Compound	Symmetry	Case	Theory	Remark	Result	measured
TmNaS₂(112̄0) slab	R3̄m, rhombohedral	3.9 Å film	DFT-HSE06	-	maximum spin magnetic moment on a single atom 1.955 μ_B	-
ordered Sn₀.₄Ge₀.₆S₀.₄Se₀.₆	Cm, monoclinic	neutral germanium vacancy (V_Ge) (next to 2 S and 4 Se), 30-atom cell	HISS	-	calculated widest DOS gap near the Fermi level EF 0.392 eV; calculated E_gap (HOMO-LUMO) 0.000 eV	-
tin monosulfide (SnS)	I4/m, tetragonal	(100) surface, 11.1 Å film	DFT-PBEsol	-	electron affinity (EA) 4.07 eV	SnS (orthorhombic (GeS-type, Pnma)): electron affinity = 3.78 eV ((100) face, photoemission plus optical absorption)
KOsOCl4	-	Rb substituting for K in a sheet, 1 in 4	mBEEF	doubtful	cell spin magnetic moment 2.667 μ_B	-